orthorhombic CClF3 in Cmc21, orthorhombic, P = 6 GPa by HSE06+D3 => computed electronic band gap 8.8 eV
monoclinic CsRb5C2O6F2 in Pm, monoclinic by SevenNet-l3i5 (machine-learned potential) (remark: without LO-TO splitting) => highest Γ-point phonon frequency 1344 cm⁻¹
cubic CaFeO3 in Pm-3m, cubic, lattice fixed to that of BaFeO3 by r2SCAN => net magnetization 0.8 μ_B/atom
rhombohedral GaAl3BP5 in R3m, rhombohedral, -2% equibiaxial strain in (0001) by r2SCAN => atomic volume 18 A^3/atom
monoclinic BaMgB2O5 in C2, monoclinic, (100) biaxial strain, ε∥ = +1%, ε⊥ = 0 by HSE06 => minimum optical phonon frequency ω_min at the Γ point (imaginary modes negative) 94.38 cm⁻¹
tetragonal AuCu2VSe4 in P-42m, tetragonal by r2SCAN => electron band mass 1.54 m_0
tetragonal Zr2VSi2 in P4/mbm, tetragonal by r2SCAN+SOC => atomic volume 17 A^3/atom
CdZn4S5 in R3m, on the lattice of CdZn4Se5 by Stillinger-Weber (force field) => minimum optical phonon frequency ω_min at the Γ point (imaginary modes negative) 55.33 cm⁻¹
K2NaLiTeSe in I212121 by r2SCAN => electron band mass 0.27 m_0
monoclinic Rb4HCl2Br in P2/m, monoclinic, -1% axial strain in the [100] direction by HSE06 => lattice constant a 8.050 Å, unit cell dimension b 4.712 Å, lattice constant c 8.178 Å, ρ_calc 2.801 g/cm3, average nearest-neighbour interatomic distance 3.273 Å, shortest Cl–neighbor distance in the first coordination shell 3.260 Å
NaBeAs in P4/nmm by PET-OMat-S+D3(BJ) (machine-learned potential) => B0 51 GPa
monoclinic CsK2Ag2H5 in C2/m, monoclinic, lattice fixed to that of CsK2Na2H5 by HSE12s+SOC => computed electronic band gap 2.5 eV
monoclinic SnPb2ZnSeTe3 in Pm, monoclinic by r2SCAN => electron band mass 0.23 m_0
CrFe4Pd in F-43m by r2SCAN => minimum optical phonon frequency ω_min at the Γ point (imaginary modes negative) 107.7 cm⁻¹
monoclinic Ta2PdAuAl2 in C2/m, monoclinic by HSE06 => atomic volume 16 A^3/atom
tetragonal La4Cu2O in I4/mmm, tetragonal by HSE06 => stiffness matrix element C33 89.42 GPa, stiffness matrix element C44 18.12 GPa, ν (Hill average) 0.333, polycrystalline P-wave velocity 3.756 km s⁻¹, shear sound speed (polycrystalline) 1.881 km s⁻¹, Debye temperature from elastic constants 212.5 K
HfPS in P4/nmm by PBEsol => stiffness matrix element C33 208.6 GPa, stiffness matrix element C44 70.19 GPa, Drude plasma energy ħω_p averaged over directions 5.185 eV, basal-plane Drude plasma energy ħω_p 6.149 eV, ωp ∥ c 2.238 eV, ρ × λ (directional average) 14.89 10⁻¹⁶ Ω m²
rhombohedral LaHBr2 in R3m, rhombohedral by PET-MAD-S 1.6+D3(BJ) (machine-learned potential) => B0 24 GPa
rhombohedral Y2ZnTiO6 in R-3, rhombohedral by PBEsol (remark: doubtful) => electron band mass 2.25 m_0
orthorhombic Zn2SiO4 in Imma, orthorhombic by r2SCAN => atomic volume 10 A^3/atom; vs experiment: Zn2SiO4 (R-3): volume 12.46 Å³/atom (diffraction)
orthorhombic RbCa2Cl5 in Immm, orthorhombic by LDA => atomic volume 25 A^3/atom
trigonal InAl5As3P3 in P3m1, trigonal, -3% equibiaxial strain in (0001) by r2SCAN+D3(BJ) => atomic volume 21 A^3/atom
orthorhombic Sc2Ni8AlIn in Immm, orthorhombic by HSE06 => B0 145 GPa
tetragonal Al3P2As in I-4m2, tetragonal by vdW-DF-cx => hole eff. mass (directional harmonic avg.) 0.308 m_0
triclinic CsRbHOCl in P1, triclinic by GAM => B0 12 GPa
Au5GaSb in P4/mmm by r2SCAN => atomic volume 19 A^3/atom
tetragonal FeIr3 in P4/mmm, tetragonal, +1.5% equibiaxial strain in (001) by PET-OMat-S (machine-learned potential) => atomic volume 14 A^3/atom
tetragonal ordered Mg0.8Cd0.2S in I-4m2, tetragonal by PBEsol => stiffness matrix element C13 51.87 GPa, stiffness matrix element C33 69.20 GPa, stiffness matrix element C44 27.33 GPa, ν (Hill average) 0.360, polycrystalline P-wave velocity 5.548 km s⁻¹, shear sound speed (polycrystalline) 2.593 km s⁻¹
orthorhombic ordered Ge0.25Sn0.75O2 in Pmmm, orthorhombic by PBEsol => computed smallest valence-to-conduction band gap at the same k-point 0.749 eV
tetragonal BeNa2SnS4 in I-4, tetragonal by r2SCAN => minimum optical phonon frequency ω_min at the Γ point (imaginary modes negative) 91.75 cm⁻¹, ε∞ (isotropic average) 4.445, static refractive index n(0) averaged over directions 2.108, optical anisotropy Δn (ne − no) 0.019
β-cristobalite SiO2 in I-42d, tetragonal by BKS (force field) (remark: doubtful) => atomic volume 17 A^3/atom; vs experiment: SiO2 (P3221): volume 12.57 Å³/atom (diffraction)
orthorhombic YSc2InN4 in Pmmm, orthorhombic by PBEsol (remark: doubtful) => static relative permittivity 199